Task: estimate the SevenNet-0 (machine-learned potential) result for Hf2GeSiO8 in I-4.
Answer: volume 10 Å³ per atom

Task: estimate the PET-MAD-S 1.6 (machine-learned potential) result for hexagonal Nb₆Sn₂As (niobium tin arsenide) in P6̄2m.
Answer: volume 19 Å³ per atom

Q: What does DFT (r2SCAN) give for rhombohedral Ba-Co-Au compound Ba₂CoAu in R3m?
A: The volume is 37 Å³ per atom.

Task: estimate the hybrid DFT (HSE06) result for HfZr6In in Amm2 (-0.8% uniaxial strain along [001]).
Answer: volume 23 Å³ per atom

Q: What does DFT (PBEsol) give for tetragonal Sc₂Sb (scandium antimonide) in P4/nmm?
A: The volume is 22 Å³ per atom.
Experimentally, it has a volume of 23.09 Å³/atom (293 K, diffraction).

Q: What does DFT (PBEsol) give for Ti3Rh in Cmcm?
A: The volume is 15 Å³ per atom.

Q: What does DFT (PBEsol) give for orthorhombic Ta-Rh-Al compound TaRh₆Al₅ in Cmmm?
A: The volume is 14 Å³ per atom.

Q: What does SevenNet-l3i5 (machine-learned potential) give for double perovskite Sr2AlTaO6 in Fm-3m (+1% uniaxial strain along [110])?
A: The volume is 12 Å³ per atom.

Q: What does DFT (PBEsol) give for cubic In₂Ge₂O₇?
A: The volume is 11 Å³ per atom.
As measured, In2Ge2O7 (C2/m) has a volume of 12.73 Å³/atom (300 K, diffraction).

Task: estimate the PET-OMat-S (machine-learned potential) result for rhombohedral ordered Mg₀.₂Zn₀.₈S₀.₄Se₀.₆ in R3m.
Answer: volume 23 Å³ per atom

Task: estimate the DFT (PBEsol) result for trigonal HgS (mercury sulfide) in P3m1.
Answer: volume 25 Å³ per atom
Measurements on HgS (F-43m) find a volume of 25.05 Å³/atom (diffraction).

Task: estimate the r²SCAN+D4 result for CCl3F3Si in C2/m (at 3 GPa).
Answer: volume 17 Å³ per atom
In the lab, CCl3F3Si (C2/m) at ambient pressure shows a volume of 21.24 Å³/atom (diffraction).